Formula; Symmetry; Case; Functional; Remark; Result; experiment
ordered Sn0.5Ge0.5Se; P21/m, #11; 2D form, 1-layer-thick film; rev-vdW-DF2; doubtful; electron affinity 3.45 eV; -
ordered Si0.75Ge0.25; P-4m2, #115; As replacing Si (AsSi) (next to 4 Si), 1 out of 24; DFT-r2SCAN; -; "unit-cell edge length a 3.888 angstrom; c-axis lattice parameter 5.475 angstrom; mean dopant-site bond length (CN = 4) 2.431 angstrom; relative variation of the volume per atom 0.043 %"; -
cubic Laves phase HfW2; -; vanadium replacing W, 1 out of 16; DFT-r2SCAN; -; DOS near E_F (about ±0.4 eV) 0.447 states/eV per atom; -
In3Ga3AsP2Sb3; Pm, #6; -; DFT-PBEsol; -; volume 27.4 Å3/atom; -
AlN; F-43m; (110) surface, 6.2 Å film; HSE06@PBE; -; E_vac − E_VBM 6.64 eV; AlN (P63mc): ionisation energy 9.5 eV (air-exposed epitaxial film, unchanged after sputter and anneal, synchrotron ARUPS)
C; Fd-3m; (111) surface, 10.3 Å film, hydrogen-capped; DFT-PBE; -; E_vac − E_VBM 3.62 eV; -
α-cristobalite SiO2; P41212, #92; -; DFT-PBE; doubtful: it includes the strain energy of another functional's geometry; E_f -2.81 eV atom⁻¹; formation enthalpy -907.8 kJ/mol (alpha cristobalite, 298 K)
PdAu; Pm-3m, #221; -; WC; doubtful: it includes the strain energy of another functional's geometry; ΔE_mix vs. Im-3m Au and Im-3m Pd -100.8 meV/atom; -
TiWN2(11-20); P-6m2, #187; 4.3 Å thick layer; DFT-PBE; -; DOS near E_F (about ±0.2 eV) 0.788 states/eV per atom; -
CoNiAl2; P4/mmm, #123; -; DFT-PBE; -; magnetic moment 0.14 μB/atom; -
SnS2(001); Fd-3m, #227; 10.5 Å thick layer; HSE06@PBE; -; calculated electronic band gap 1.75 eV; bulk SnS2 (hexagonal, P-3m1): band gap 2.22 eV (300 K)
NiSi; -; slab model of the (001) surface, approx. thickness 11 Å, Al instead of the outermost Si; DFT-PBE; -; "avg. NN distance r_NN 2.284 angstrom; vertical distance between the top and bottom atoms 10.05 angstrom; substituent–host nearest-neighbor distance in the film 2.331 angstrom"; -
Pb3SSeTe(11-20); P3m1, #156; 6.5 Å thick layer; PW91; -; E_vac − E_VBM 4.55 eV; -
rutile VO2; -; -; DFT-PBE; -; volume 9.9 Å3/atom; volume 9.77 Å³/atom (diffraction)
AlVC2(10-10); P63mc, #186; 11.4 Å thick layer; DFT-PBEsol; -; γ_surf 1.92 J m-2; -
ordered Hf0.5Zr0.5(11-20); P-6m2, #187; 9.5 Å thick layer; DFT-PBE; doubtful: it includes the strain energy of another functional's geometry; γ_surf 1.88 J m-2; -
Lu2TaNbO8; P2; neutral Ta-on-Lu antisite (site 1 of 2), 24-atom cell, from the pure elements; DFT-PBE; -; E_f 4.95 eV; -
Sc2TiSiO7(010); Cm, #8; 4.4 Å thick layer; DFT-PBE; -; "avg. NN distance r_NN 1.783 angstrom; extent of the slab's atomic coordinates along the surface normal 3.132 angstrom; shortest interatomic distance d_min 1.626 angstrom"; -
Cd2HgSeTe2(11-20); P3m1, #156; 6.7 Å thick layer; DFT-HSE06; -; calculated electronic band gap 1.94 eV; -
Pt6NiPdSi8; Cm, #8; -; PET-OMat-S (machine-learned potential); -; K_0 168 GPa; -
Ge2SiC(100); Pmn21, #31; 4.6 Å thick layer; DFT (LDA); -; DOS near E_F (about ±0.2 eV) 0.445 states/eV per atom; -
rhombohedral Sb2Te3; R-3m, #166; 2D form, 2-layer-thick film; DFT (LDA); -; electron affinity 4.57 eV; -
InAlO3; R3c, #161; Zn replacing Al (ZnAl), 1 out of 8; DFT-PBEsol; doubtful; net spin magnetic moment per cell 1 Bohr magnetons; -
InGa2P2As; Cm; (010) surface, 8.0 Å film; vdW-DF; -; electron affinity 3.88 eV; -